According to PBE, GeN$_2$Zn (space group P2$_1$/c) has a total energy with respect to the R3m structure of -112.8 meV atom⁻¹. According to r2SCAN, VMoN2 (space group P-6m2) (-1% biaxial strain in the (0001) plane) has an average DOS within approximately ±0.2 eV of the Fermi level of 0.509 states/eV per atom, an E(ε) − E(0) of 4.173 meV atom⁻¹ and an average in-plane stress (tensile positive) of -7.061 GPa. According to PBE+D3(BJ), Ga$_2$Sb$_2$SeTe$_5$ (space group Pm) has an average nearest-neighbor distance at the 6-coordinate Ga site of 2.841 Å. At the MACE-MPA-0 (machine-learned potential) level, rhombohedral GaAlIn2O6 (space group R3, no. 146) shows a mean atomic volume of 11.2 Å^3/atom. According to PBEsol, In$_6$LaSc (space group P4/mmm) (+1.2% isotropic strain within the (001) plane) has a strain along the (001) plane normal of -0.878 %. At the PBEsol level, Cl$_6$CsKSn (space group P4$_2$/mmc) shows a m$_e$* of 0.49 m_e. At the r2SCAN level, O$_4$Sn$_2$V (space group P4$_2$/mbc) shows a total magnetic moment per atom of 0.14 Bohr magnetons per atom. At the PET-OMAD-S (machine-learned potential) level, CaCl2-type Br$_2$Ca (space group Pnnm) shows a compression modulus of 20 GPa. According to HSE06+D3(BJ)-ATM, CuGaSeTe (space group I2$_1$2$_1$2$_1$) (+3% isotropic strain within the (001) plane) has a computed band gap of 1.17 eV. Experiment gives CuGaSeTe (I-42d) a band gap of 1.4 eV (film, optical transmittance and reflectance). According to PET-OMat-S (machine-learned potential), Fe3Ni5 (space group Pmm2) has an arithmetic mean of the Voigt and Reuss shear moduli of 79.44 GPa and a Hill-averaged Young's modulus of 206.5 GPa. According to HSE06@PBE, PbSSeZn (space group P3m1) ([0001] axis strained by +3%, remaining dimensions unchanged) has a computed min. direct gap of 1.192 eV. According to PBE+D4, Al$_5$As$_6$Ga$_2$InP$_2$ (space group Pm) has a computed band gap of 1.29 eV. At the HSE06@PBE level, SnWO5 (space group I4mm) shows a computed band gap of 4.01 eV. At the PBE+D3(BJ) level, BiI$_3$ (space group P$\bar{3}$) (+2.4% isotropic strain within the (0001) plane) shows a m$_e$* of 0.60 m_e. According to HSE06@PBE, RbNaGeF6 (space group P3m1) has a computed min. direct gap of 7.971 eV. According to MACE-MPA-0 (machine-learned potential), Cd4SSeTe2 (space group Pm) (at 2 GPa) (remark: without LO-TO splitting) has a highest phonon wavenumber at q = 0 (without LO–TO splitting) of 248 cm-1.